According to DFT (LDA), titanium dioxide (TiO$_{2}$) in Fm$\bar{3}$m, cubic (lattice parameters set to HfO$_{2}$ values) has a calculated band gap of 0.90 eV. In the lab, unstrained TiO2 (anatase, I41/amd) shows a band gap of 3.2 eV.
According to MACE-MPA-0 (machine-learned potential), GaSc5N6 in P-3m1 has a formation energy of -1.64 eV/atom.
According to DFT-PBEsol, wurtzite boron phosphide has a formation energy of -0.43 eV/atom. As measured, BP (cubic, F-43m) has a formation enthalpy of -115.5 kJ/mol, or -0.5985 eV/atom (298 K).
At the DFT-PBE level, Li$_{3}$Cu in Pm$\bar{3}$m, cubic shows a bulk modulus of 27 GPa.